When GeO₈ScSiTa (I4̄m2, no. 119) is calculated with GGA-PBEsol, the volume is 10.8 Å^3/atom.
Experimentally, C7H3F2N (P21/m) at ambient pressure has a volume of 11.80 Å³/atom (172 K, diffraction). We ran rVV10 on C7H3F2N (P21/m) (at 6 GPa) and found that its volume is 9.0 Å^3/atom.
We ran rVV10 on C₂H₆Cd (P2₁/c, no. 14) and found that its volume is 10.5 Å^3/atom.
We ran GGA-PBEsol on Ag₂Al₂CoCuTi₂ (P4̄m2, no. 115) and found that its volume is 14.4 Å^3/atom.
When HgMg₆S₂Te₈Zn₃ (Cm, no. 8) ((100) plane strained biaxially by +1%) is calculated with HSE06, the volume is 30.7 Å^3/atom.
We ran GGA-PBEsol on TiVRh (P2/c) and found that its volume is 14.0 Å^3/atom.
We ran r2SCAN+D3(BJ)-ATM+SOC on NbGe2 (I4/mmm) (-1.5% biaxial strain in the (001) plane) and found that its volume is 15.7 Å^3/atom.
When AuBr₄KRb (Pmmm, no. 47) is calculated with GGA-PBEsol, the volume is 34.9 Å^3/atom.